At the hybrid DFT (HSE06) level, ordered GeTe0.5Se0.5 (Pmc2_1) shows a calculated energy gap of 1.1 eV. At the DFT (r2SCAN) level, KSiBO4 (R3) shows a magnetization M of 0.0 μ_B/atom. At the GW (G0W0 from r²SCAN) level, MgZn2As2 (P-3m1) shows a calculated energy gap of 0.9 eV. In experiments on WPbO4 (I41/a), the band gap is 4.7 eV (thermoluminescence and photocurrent). At the DFT-PBEsol level, WPbO4 (I4_1/amd) (compare: structure) shows a GGA-PBEsol bandgap Eg of 3.53 eV. At the hybrid DFT (HSE06) level, beta-Fe2O5P shows a bandgap calculated with the HSE06 hybrid functional of 0.00 eV. According to DFT (r2SCAN), Ir3Ca2NaO9 (Cmcm) has a density ρ of 8.11 g/cc, a formation energy ΔEcp relative to the most competing phases of 7 meV/atom, an E_coh per atom of 5.16 eV atom⁻¹ and a DOS at the Fermi level of 0.22 per eV per atom. At the DFT (r2SCAN) level, RbSbSe2 (R-3m) shows an E_form of -0.8 eV atom⁻¹. At the r²SCANh level, BeZn2CdTe4 (I-42m) shows a calculated energy gap of 2.6 eV. According to DFT (r2SCAN), Mn4FeCo2 (I4/mmm) has a density ρ of 7.25 g/cc, an E_coh per atom of 4.00 eV atom⁻¹ and a DOS at the Fermi level of 0.42 per eV per atom. At the DFT (r2SCAN) level, BiRb2O3 (C2) shows an E_form of -1.4 eV atom⁻¹. At the r²SCAN+rVV10 level, NaNiAlO4 (P2/m) shows a shear modulus G of 55 GPa and a Young's modulus E of 139 GPa. According to r²SCAN+rVV10, defect chalcopyrite CdAl2Te4 (I-4) has a shear modulus G of 18 GPa and a Young's modulus E of 46 GPa. According to r²SCAN+rVV10, CoCl (P6_3/mmc) has a volume per atom of 16 A^3/atom. According to hybrid DFT (HSE06), PdBaS6 (P4_2/m) has a calculated energy gap of 1.6 eV. According to DFT (r2SCAN), VUNaO6 (P2_1/c) has a magnetization M of 0.0 μ_B/atom. According to r²SCAN+rVV10, MnBiSe2Br (R3m) has an E_form of -0.7 eV atom⁻¹. According to r²SCAN+rVV10, VCsH3 (P4/mmm) has a magnetization M of 0.0 μ_B/atom. According to DFT (r2SCAN), Cr8CdGe3Se16 (R3m) has a volume per atom of 23 A^3/atom. According to DFT (r2SCAN), Mn2Ca3N2F4 (R-3m) has a density ρ of 3.85 g/cc, a formation energy ΔEcp relative to the most competing phases of 76 meV/atom and an E_coh per atom of 4.95 eV atom⁻¹. According to hybrid DFT (HSE06), KAsTe2 (R-3m) has a calculated energy gap of 1.3 eV. At the r²SCAN+rVV10 level, LaSr2Cl7 (P2_1/m) shows an E_form of -2.8 eV atom⁻¹. At the DFT (r2SCAN) level, RhRuSrSi2 (I-4m2) shows a magnetization M of 0.0 μ_B/atom. At the DFT (r2SCAN) level, Cs2Ba(O2)2 (I-42d) shows an E_form of -1.5 eV atom⁻¹. According to DFT (r2SCAN), CrVB2O6 (R-3) has a magnetization M of 0.5 μ_B/atom. At the r²SCANh level, AlNaS2 (R-3m) shows a calculated energy gap of 3.7 eV. At the DFT (r2SCAN) level, SrMgC4 (P42/nnm) shows an E_form of 0.1 eV atom⁻¹. At the PBE0 level, NaH2P3O6F6 (C2/c) shows an E_form of -2.3 eV atom⁻¹. At the DFT (r2SCAN) level, LiMnInS3 (R3m) shows a magnetization M of 0.0 μ_B/atom. According to DFT (r2SCAN), FeNiS4 (P2_1/c) has an E_form of -0.5 eV atom⁻¹. According to r²SCAN+rVV10, AuAgRb2I6 (P2_1/c) has an E_form of -0.8 eV atom⁻¹. As measured, CdO2H2 (Cm) has a volume of 9.85 Å³/atom (diffraction). At the r²SCAN+D4 level, CdO2H2 (Pna2_1) shows a volume per atom of 10 A^3/atom. According to r²SCAN+rVV10, Tl2Hf3Se4Br6 (R-3) has a volume per atom of 29 A^3/atom.